compound, space group, case, method, remark, result, experiment
cubic perovskite SrRuO3, -, -, MACE-MPA-0 (machine-learned potential), -, GH 58.30 GPa; VRH-averaged elastic modulus E 157.0 GPa; elastic stiffness coefficient c11 238.6 GPa; elastic stiffness coefficient c12 136.5 GPa; elastic stiffness coefficient c44 63.68 GPa; polycrystalline Poisson's ratio ν (Hill average) 0.346, "SrRuO3 (Pnma): shear modulus = 60.1 GPa (sound velocities), Young's modulus = 161 GPa (sound velocities), Poisson's ratio = 0.343 (polycrystal, 97% dense, ultrasonic pulse-echo)"
V2SnPbH2, "Pmm2, no. 25", -, PET-OMat-S (machine-learned potential), -, GH 37.02 GPa; VRH-averaged elastic modulus E 96.10 GPa; polycrystalline Poisson's ratio ν (Hill average) 0.298; polycrystalline P-wave velocity 3.832 km/s; transverse sound velocity vt of the polycrystalline aggregate 2.056 km/s; Debye temperature ΘD from the average sound velocity 286.5 K, -
InAl2BSb4, R3m, -, PET-MAD-S 1.6 (machine-learned potential), -, GH 27.16 GPa; VRH-averaged elastic modulus E 69.56 GPa; elastic stiffness coefficient c11 87.25 GPa; elastic stiffness coefficient c12 31.41 GPa; elastic stiffness coefficient c13 31.14 GPa; elastic stiffness coefficient c33 118.0 GPa, -
Ca6GaN5, "P6_3/mcm, no. 193", on the lattice of Sr6GaN5, DFT-PBE, -, GH 12.18 GPa; VRH-averaged elastic modulus E 31.53 GPa; elastic stiffness coefficient c11 72.21 GPa; elastic stiffness coefficient c12 19.57 GPa; elastic stiffness coefficient c13 -15.67 GPa, -
Cu2GaAlO4, "P-3m1, no. 164", -, DFT-PBEsol, -, GH 70.62 GPa; VRH-averaged elastic modulus E 186.6 GPa; elastic stiffness coefficient c11 267.8 GPa; elastic stiffness coefficient c12 82.43 GPa; elastic stiffness coefficient c13 102.4 GPa, -
Fe6PtGa, P4/mmm, -, PET-OMat-S (machine-learned potential), -, GH 47.09 GPa; VRH-averaged elastic modulus E 126.6 GPa; elastic stiffness coefficient c11 167.1 GPa; elastic stiffness coefficient c12 113.4 GPa; elastic stiffness coefficient c13 126.9 GPa; elastic stiffness coefficient c33 153.1 GPa, -
MgZnSn2O6, "R3, no. 146", -, SevenNet-l3i5 (machine-learned potential), -, GH 56.55 GPa; VRH-averaged elastic modulus E 149.7 GPa; elastic stiffness coefficient c11 264.8 GPa; elastic stiffness coefficient c12 122.9 GPa; elastic stiffness coefficient c13 79.20 GPa; elastic stiffness coefficient c33 202.6 GPa, -
W2IrAg, "Pmm2, no. 25", -, MACE-MPA-0 (machine-learned potential), -, GH 82.74 GPa; VRH-averaged elastic modulus E 225.6 GPa; polycrystalline Poisson's ratio ν (Hill average) 0.363; polycrystalline P-wave velocity 4.659 km/s; transverse sound velocity vt of the polycrystalline aggregate 2.157 km/s; Debye temperature ΘD from the average sound velocity 289.6 K, -
CoCuIr4O8, "F-43m, no. 216", -, MACE-MPA-0 (machine-learned potential), -, GH 3.94 GPa; VRH-averaged elastic modulus E 11.71 GPa; elastic stiffness coefficient c11 148.3 GPa; elastic stiffness coefficient c12 144.8 GPa; elastic stiffness coefficient c44 6.69 GPa; polycrystalline Poisson's ratio ν (Hill average) 0.487, -
Bi5Sb3Te12, "Pm, no. 6", -, GFN1-xTB (tight binding), doubtful: it relaxed to a cell whose proportions differ from the given one's by over 8%, GH 28.61 GPa; VRH-averaged elastic modulus E 73.87 GPa; polycrystalline Poisson's ratio ν (Hill average) 0.291; polycrystalline P-wave velocity 3.335 km/s; transverse sound velocity vt of the polycrystalline aggregate 1.810 km/s; Debye temperature ΘD from the average sound velocity 198.1 K, -
Zn3SeTe2, "I-4m2, no. 119", -, Stillinger-Weber (force field), -, GH 27.22 GPa; VRH-averaged elastic modulus E 71.87 GPa; elastic stiffness coefficient c11 108.9 GPa; elastic stiffness coefficient c12 42.89 GPa; elastic stiffness coefficient c13 51.54 GPa; elastic stiffness coefficient c33 90.74 GPa, -
CdZn3SeTe3, "P3m1, no. 156", -, Stillinger-Weber (force field), -, GH 22.03 GPa; VRH-averaged elastic modulus E 58.10 GPa; elastic stiffness coefficient c11 81.56 GPa; elastic stiffness coefficient c12 39.49 GPa; elastic stiffness coefficient c13 36.82 GPa; elastic stiffness coefficient c33 90.71 GPa, -
BaTi2HfO6, "P4/mmm, no. 123", -, PET-OMat-S (machine-learned potential), -, GH 27.95 GPa; VRH-averaged elastic modulus E 79.41 GPa; elastic stiffness coefficient c11 269.7 GPa; elastic stiffness coefficient c12 139.9 GPa; elastic stiffness coefficient c13 88.99 GPa; elastic stiffness coefficient c33 320.1 GPa, -
Mn2SSe, P-6m2, -, SevenNet-l3i5 (machine-learned potential), doubtful: it relaxed to a cell whose proportions differ from the given one's by over 8%, GH 35.36 GPa; VRH-averaged elastic modulus E 87.93 GPa; polycrystalline Poisson's ratio ν (Hill average) 0.243; polycrystalline P-wave velocity 4.528 km/s; transverse sound velocity vt of the polycrystalline aggregate 2.638 km/s; Debye temperature ΘD from the average sound velocity 332.1 K, -
Cs2TiWBr6, "P-3m1, no. 164", -, PET-MAD-S 1.6 (machine-learned potential), -, GH 11.89 GPa; VRH-averaged elastic modulus E 29.86 GPa; elastic stiffness coefficient c11 25.83 GPa; elastic stiffness coefficient c12 11.10 GPa; elastic stiffness coefficient c13 16.80 GPa; elastic stiffness coefficient c33 60.46 GPa, -
ScY2N3, "P-3m1, no. 164", on the lattice of GdY2N3, MACE-MPA-0 (machine-learned potential), -, GH 96.16 GPa; VRH-averaged elastic modulus E 222.7 GPa; elastic stiffness coefficient c11 248.1 GPa; elastic stiffness coefficient c12 48.59 GPa; elastic stiffness coefficient c13 26.40 GPa; elastic stiffness coefficient c33 277.4 GPa, -